Calculated properties

Crystal  Space group  System  Method  Remark  Result  experiment
NaYIr5Ag5  Cmm2, no. 35  pressurized to 6 GPa  PBEsol  -  density of states within about 0.4 eV of the Fermi level 0.619 states/eV per atom  -
Cd5Zn3SSe7  R3m, no. 160  under biaxial strain of -2.4% in the (0001) plane  Stillinger-Weber (force field)  -  volume 24.5 Å³ per atom  -
MgZn3O4  P-4m2, no. 115  under uniaxial strain of +3% in the [110] direction  rigid-ion Morse (force field)  without LO-TO splitting  highest zone-center phonon 666 cm⁻¹  -
Re  P63/mmc  +2% uniaxial strain along [0001]  EAM (force field)  -  energy relative to the unstrained cell 10.39 meV/atom; uniaxial stress, positive in tension 11.36 GPa  -
CoRhIr2Cu2  Pmm2, no. 25  -  PET-OMat-S (machine-learned potential)  without LO-TO splitting  highest zone-center phonon 235 cm⁻¹  -
LiMnPO4  Pnma, no. 62  -  PBE  -  volume 11.1 Å³ per atom  volume 10.81 Å³/atom (diffraction)
Na6BiAs  P4/mmm, no. 123  -  PBE  -  volume 25.8 Å³ per atom  -
Fe2CoNiB4  Pm, no. 6  under biaxial strain of +3% in the (010) plane  PBEsol  -  lattice constant a 4.057 Å; lattice constant b 2.901 Å; lattice constant c 5.361 Å; density 7.175 g/cm³; mean distance to the nearest neighbour 1.944 Å; shortest distance from Co to its first shell of neighbours 2.101 Å  -
TiIn  P4/mmm  -  PBEsol  -  density of states within about 0.2 eV of the Fermi level 0.819 states/eV per atom; mean Fermi velocity 3.621 10⁵ m/s  -
PdAu  R-3m, no. 166  under biaxial strain of +0.75% in the (0001) plane  PBEsol  -  density of states within about 0.2 eV of the Fermi level 0.659 states/eV per atom; mean Fermi velocity 5.029 10⁵ m/s; energy relative to the unstrained cell 1.453 meV/atom; mean in-plane stress, positive in tension 1.937 GPa  -
ScSbSe2Te  -  isolated sheet, strained +1% along both in-plane axes  RPBE  doubtful  electron affinity 4.93 eV  -
Ba2HfTiO6  Pmm2, no. 25  pressurized to 3 GPa  PBE  -  lattice constant a 4.103 Å; lattice constant b 8.113 Å; lattice constant c 4.158 Å; density 7.162 g/cm³; mean distance to the nearest neighbour 2.141 Å; mean distance from the Hf site to its 6 nearest neighbours 2.081 Å  -